Computed values

CaMg2Sb2, (0001) film, about 8 Å thick, with Cd for the outermost Mg
functional: PBEsol
ionisation energy: 4.2 eV

LiAgTa2Te6 [C2/m], (010) surface, 7.3 Å film
functional: PBE
ionisation energy: 4.5 eV

(11-20) trigonal YNaOS surface [P3m1], 8.5 Å thick film
functional: r2SCAN
ionisation energy: 5.0 eV

InSe [R3m], sheet, 3 layers
functional: r2SCAN+D4
ionisation energy: 5.7 eV

wurtzite MgO [P63mc], (10-10) surface, 8.6 Å film
functional: LDA
ionisation energy: 5.5 eV
experimental value: MgO (Fm-3m): ionisation energy = 9.1 eV (UPS)

(001) cubic ZrOS surface, 8.5 Å thick film
functional: PBEsol
ionisation energy: 4.9 eV

(100) tetragonal BiVO4 surface [P4/nbm], 11.2 Å thick film
functional: PBEsol
ionisation energy: 7.1 eV

O'3-NaNiO2 [C2/m], (100) surface, 10.1 Å film
functional: HSE06
remark: doubtful: this k-mesh is coarse for a metal
ionisation energy: 7.1 eV

(11-20) trigonal In2NP surface [P3m1], 5.7 Å thick film
functional: PBEsol
ionisation energy: 5.2 eV

(010) monoclinic NbVO5 surface [Cm], 3.7 Å thick film
functional: PBE
ionisation energy: 6.9 eV

(10-10) wurtzite AlN surface [P6_3mc], 16.2 Å thick film
functional: r2SCAN
ionisation energy: 5.8 eV
experimental value: AlN (P63mc): ionisation energy = 9.5 eV (air-exposed epitaxial film, unchanged after sputter and anneal, synchrotron ARUPS)

ZnGa2S4 [I-42m], (101) surface, 4.6 Å film
functional: PBEsol
ionisation energy: 6.3 eV

(11-20) trigonal ordered Cd0.5Zn0.5S surface [P3m1], 5.9 Å thick film
functional: PBEsol+D3(BJ)
ionisation energy: 6.2 eV

CsCl-type CsI [Pm-3m], (110) surface, 6.4 Å film
functional: r2SCAN
ionisation energy: 5.2 eV
experimental value: CsI (Pm-3m): ionisation energy = 6.45 eV (photoelectric threshold)

orthorhombic BaBr2 [Pnma], (001) surface, 14.8 Å film
functional: PBE0@PBE
ionisation energy: 7.5 eV

(100) orthorhombic ordered Ga0.2Al0.8As surface [Imm2], 6.1 Å thick film
functional: PBE
ionisation energy: 5.3 eV

Cd2V2O7 [C2/m], (110) surface, 16.3 Å film
functional: PBE
ionisation energy: 7.1 eV

(010) monoclinic GeSi2N4 surface [P2_1/m], 7.5 Å thick film
functional: PBE0@PBE
ionisation energy: 7.1 eV

zinc-blende GaP [F-43m], (110) surface, 15.6 Å film
functional: PBE
ionisation energy: 5.3 eV
experimental value: ionisation energy = 5.95 eV ((110) face)

(100) orthorhombic ordered Zr0.5Ti0.5O2 surface [Pmma], 3.9 Å thick film
functional: LDA+U
ionisation energy: 7.3 eV

BeO [P42/mnm], (001) surface, 6.7 Å film
functional: HSEsol
ionisation energy: 8.2 eV

rhombohedral SbBr3 [R-3], two-dimensional structure, 4 monolayers
functional: r2SCAN+D3(BJ)
ionisation energy: 6.9 eV

(010) monoclinic ordered Ge0.5Si0.5O2 surface [Pc], 15.3 Å thick film
functional: PBEsol
ionisation energy: 6.7 eV

monoclinic ZrSnS4 [P2/m], two-dimensional structure, 1L
functional: PBE+D3(BJ)
ionisation energy: 6.5 eV